TiO<sub>2</sub>(B) (C2/m, #12) by PBEsol -> V/N 11.8 A^3/atom; vs observed: TiO2 (P42/mnm): volume 10.38 Å³/atom (diffraction)